Calculated properties

We ran r2SCAN+rVV10 on WHf3Te8 (P-6m2) and found that its ρ is 8.152 g cm⁻³, its mean nearest-neighbor separation is 2.853 angstrom, its cell parameter a is 3.812 angstrom, its cell length c is 28.17 angstrom and its Te-site bond length averaged over the 3 nearest neighbours is 2.853 angstrom.

We ran MS1 on AuS (C2/m) (biaxially strained by -2.25% in the (100) plane) (remark: doubtful) and found that its computed minimum direct band gap is 1.724 eV.

We ran CAM-B3LYP on BeAg2TiSe4 (I-4) (P = 2 GPa) and found that its wavenumber of the lowest-lying optical phonon at the Brillouin zone centre (negative if imaginary) is 37.98 cm⁻¹.

When Cd3ZnSe3Te (Pm) is calculated with r2SCAN+SOC (remark: doubtful: it includes the strain energy of another functional's geometry), the E_f is -0.7 eV/atom.

When RhAu (I41/amd) is calculated with HSE, the electronic density of states near the Fermi level (within about 0.2 eV) is 0.476 states/eV per atom, the spin polarization near the Fermi level is -52.16 % and the largest local magnetic moment (spin contribution) is 1.218 μ_B.

When rhombohedral Al4C3 (R-3m) is calculated with GGA-PBEsol, the cell volume per atom is 11 Å3/atom. When Al4C3 (R-3m) is measured, the volume is 11.42 Å³/atom (diffraction).

When Cd6S4TeSe (Cm) is calculated with PET-OMAD-S (machine-learned potential), the G_H is 15.83 GPa, the Hill-averaged Young's modulus is 43.30 GPa, the maximum zone-centre vibrational frequency of the computational cell is 286.4 cm⁻¹, the enthalpy of mixing ΔH_mix from the Cmc21 end members Cd3S2Se and Cd3S2Te is 2.404 meV per atom, the ν_H is 0.367 and the polycrystalline longitudinal sound velocity is 3.798 km/s.

We ran r²SCAN on KNbO3 (P4mm) (+1% uniaxial strain along [001]) and found that its cell volume per atom is 13 Å3/atom. Experiment gives unstrained KNbO3 (P4mm) a volume of 12.98 Å³/atom (diffraction).

When V4MgC2Sb (P-6m2) is calculated with SevenNet-0 (machine-learned potential), the C44 is 27.60 GPa, the ν_H is 0.326, the polycrystalline longitudinal sound velocity is 5.013 km/s, the transverse sound velocity v_t of the polycrystalline aggregate is 2.548 km/s and the Debye temperature from elastic constants is 357.0 K.

When SrCaCu2Ga2 (P-3m1) is calculated with WC, the electronic density of states near the Fermi level (within about 0.2 eV) is 0.715 states/eV per atom.

When Al2PAs (R-3m) (biaxially strained by +2.4% in the (0001) plane) is calculated with GFN1-xTB (tight binding), the E_strain is 7.169 meV per atom and the average in-plane stress (tensile positive) is 2.990 GPa.

We ran TM on KNaCa2Cl2Br4 (Amm2) and found that its computed bandgap is 4.6 eV.